DFT results

r2SCAN+rVV10 gives tetragonal PdLi2H4 (I4/mmm) a volume of 9.2 Å³ per atom. r2SCAN predicts that hexagonal CsCaCO3F (P-6m2) has a volume of 16.1 Å³ per atom. In experiments on CsCaCO3F (P-62m), the volume is 16.19 Å³/atom (293 K, diffraction).